Simulation summary

Formula & Space group & System & experiment & Functional & Calculated E$_g$^dir [eV] \\
\hline
monoclinic PoHgSe$_2$ & C2/m & - & - & revTPSS & 0.638 \\
InAl4As2Sb3 & Cm & (010) surface, 8.5 Å film & - & hybrid DFT (HSE06) & 1.697 \\
triclinic NbSe$_2$Cl$_2$ & P$\bar{1}$ & two-dimensional structure, 2 monolayers & - & HSE12s & 2.046 \\
rhombohedral ordered Cd$_{0.6}$Hg$_{0.4}$Se$_{0.2}$Te$_{0.8}$ & R3m & - & - & hybrid DFT (HSE06) & 0.605 \\
rhombohedral CdGaSbSe(11$\bar{2}$0) surface & R3m & 19.4 Å slab & - & hybrid DFT (HSE06) & 1.339 \\
trigonal GeS & P3m1 & two-dimensional structure, 3 monolayers & bulk GeS (Pnma): smallest direct gap 1.7 eV (single crystal, 20 K, photoreflectance) & HSEsol & 1.631 \\
CdSnAsSb & Cc & (010) surface, 17.9 Å film & - & DFT (PBEsol) & 0.315 \\
rhombohedral Sn$_2$HfSiO$_6$ & R3 & - & - & DFT (r2SCAN) & 3.573 \\
trigonal CaAlSiH(11$\bar{2}$0) surface & P3m1 & 4.1 Å slab & - & AM05 & 0.979 \\
rhombohedral ordered Mg$_{0.4}$Cd$_{0.6}$S$_{0.8}$Te$_{0.2}$(11$\bar{2}$0) surface & R3m & 6.3 Å slab & - & hybrid DFT (HSE06) & 2.688 \\
CsAgSe4 & P212121 & - & band gap 1.63 eV (optical diffuse reflectance) & hybrid DFT (HSE06) & 2.064 \\
CaF2 & Fm-3m & (311) surface, 4.9 Å film & bulk CaF2 (fluorite, Fm-3m): smallest direct gap 11.7 eV (single crystal, Γ15-Γ1 interband transition, above exciton peak, reflection spectra) & DFT (PBEsol) & 5.321 \\